Calculated properties

hybrid DFT (HSE06) predicts that A15 trivanadium silicide [Pm-3n] has a calculated energy band gap of 0.00 eV. Experiment gives V3Si (Pm-3n) a band gap of 0 eV (a metal, no gap).
PBE0 gives wurtzite-derived zinc antimony nitride a calculated energy band gap of 2.24 eV. In experiments on Zn2SbN3 (alloy, P63mc), the band gap is 1.55 eV (film, 4.25 K, near-band-edge photoluminescence).
hybrid DFT (HSE06) predicts that ZrNbC [P-3m1] (4 + 4 superlattice) has a calculated energy band gap of 0.00 eV.
hybrid DFT (HSE06) predicts that W2RhCo [P4/mmm] has a calculated energy band gap of 0.00 eV.
DFT (PBEsol) gives RbAuC2 [P42/mmc] a calculated energy band gap of 1.90 eV.
rVV10 gives a 2D slab of Te2Se (two layers, parallel, Te over Se) a calculated energy band gap of 0.23 eV.
DFT (LDA) predicts that CrFePt2 [Pmm2] (remark: not the ground state) has a calculated energy band gap of 0.00 eV.
hybrid DFT (HSE06) gives Mn3Fe3Co2 [P21/m] (2 + 2 superlattice) a calculated energy band gap of 0.00 eV.